crystal & symmetry & case & theory & remark & result & lab value \\
\hline
In$_{2}$CdSiAs$_{4}$ & I$\bar{4}$2m & - & SG4 & - & calculated smallest direct gap 0.222 eV & - \\
Pd$_{5}$MgTe & P4/mmm & - & M06-SX & - & density of states within about 0.2 eV of the Fermi level 0.208 states/eV per atom & - \\
TiAs$_{2}$O$_{6}$F$_{2}$ & P$\bar{3}$m1 & - & r2SCAN+D3(BJ) & - & lowest optical phonon at the zone centre (negative if imaginary) -85.95 cm⁻¹ & - \\
CdMg5S4Te2 & P3m1 & - & GGA-PBEsol & - & volume 26 Å³/atom & - \\
ZrY$_{3}$O & Pm$\bar{3}$m & - & GGA-PBEsol & without LO-TO splitting & top optical phonon 327 cm-1 & - \\
Au$_{2}$SiS$_{3}$ & Cc & - & PET-MAD-S 1.6 (machine-learned potential) & without LO-TO splitting & top optical phonon 562 cm-1 & - \\
NiMo$_{2}$W & I4/mmm & - & PET-OMat-S (machine-learned potential) & without LO-TO splitting & top optical phonon 223 cm-1 & - \\
LiYCl4 & C2/m & - & HSE06+D3 & without LO-TO splitting & top optical phonon 309 cm-1 & - \\
AuCuCl6 & R-3 & - & GGA-PBEsol & without LO-TO splitting & top optical phonon 302 cm-1 & - \\
In4AlPAs4 & Imm2 & - & PET-OMAD-S (machine-learned potential) & - & shear modulus (Hill average) 27.49 GPa; Young's modulus (Hill average) 71.20 GPa; Poisson's ratio (Hill average) 0.295; Vickers hardness (empirical estimate) 4.152 GPa; longitudinal speed of sound in a polycrystal 4.298 km/s; transverse speed of sound in a polycrystal 2.318 km/s & - \\
In$_{5}$AsSb$_{4}$ & R3m & - & GGA-PBEsol & - & energy of formation -0.1 eV/atom & - \\
MgSn4Se5 & R-3m & -1% biaxial strain in the (0001) plane & r²SCAN & - & strain normal to the (0001) plane 0.988 % & - \\
Ga$_{3}$CuSc$_{2}$ & P3m1 & - & PET-OMat-S (machine-learned potential) & - & bulk modulus 85 GPa & - \\
SrCs$_{2}$H$_{4}$ & I4/mmm & - & WC & - & mean electron mass 0.65 m_e & - \\
Ni$_{2}$CoFe & P4/mmm & - & vdW-DF-cx & - & density of states within about 0.4 eV of the Fermi level 0.864 states/eV per atom; spin polarisation near the Fermi level -44.83 %; largest spin moment on one atom 2.681 μB & - \\
CdMgTe$_{2}$ & P$\bar{4}$m2 & +3% biaxial strain in the (001) plane & r²SCAN & - & energy relative to the unstrained cell 6.888 meV/atom; mean in-plane stress, positive in tension 1.065 GPa & - \\
CrWV$_{4}$ & P4/mmm & - & SevenNet-l3i5 (machine-learned potential) & - & energy of formation -0.1 eV/atom & - \\
CrMo$_{2}$W & F$\bar{4}$3m & -2.25% biaxial strain in the (001) plane & r²SCAN & - & density 12.47 g/cm³; mean distance to the nearest neighbour 2.646 Å; shortest distance from Mo to its first shell of neighbours 2.646 Å; longest distance from Mo to its first shell of neighbours 2.646 Å; strain normal to the (001) plane 1.489 % & - \\
TiBaO$_{3}$ & C222$_{1}$ & - & r²SCAN & - & volume 13 Å³/atom & TiBaO3 (R3m): volume = 12.84 Å³/atom (diffraction) \\
InGa4Bi5 & I-4m2 & - & HISS & - & calculated band gap 0.0 eV & - \\
W$_{6}$MoTa & P4/mmm & - & r²SCAN & - & phonon-limited resistivity at 300 K 6 μΩ cm & - \\
YHOSe & P2$_{1}$/m & - & r2SCAN+D3(BJ) & - & calculated band gap 2.5 eV & - \\
WScN$_{3}$ & Ama2 & - & r²SCAN & - & density 6.796 g/cm³; mean distance to the nearest neighbour 1.902 Å; lattice constant a 3.605 Å; lattice constant b 14.42 Å; lattice constant c 5.090 Å; mean distance from the Sc site to its 6 nearest neighbours 2.275 Å & - \\
Fe$_{4}$YMg & F$\bar{4}$3m & - & HSE06 & - & calculated band gap 0.0 eV & - \\